{"formula": "lithium hydrosulfide (LiHS)", "sg": "Pmc21", "xc": "PBE+D3(BJ)", "mean atomic volume [Å3/atom]": 14.9, "expt.": "volume = 15.81 Å³/atom (diffraction)"}
{"formula": "ordered Hf0.25Zr0.5Ti0.25Si", "sg": "Pm", "case": "(001) biaxial strain, ε = +3%", "xc": "PET-OMat-S (machine-learned potential)", "mean atomic volume [Å3/atom]": 17.6}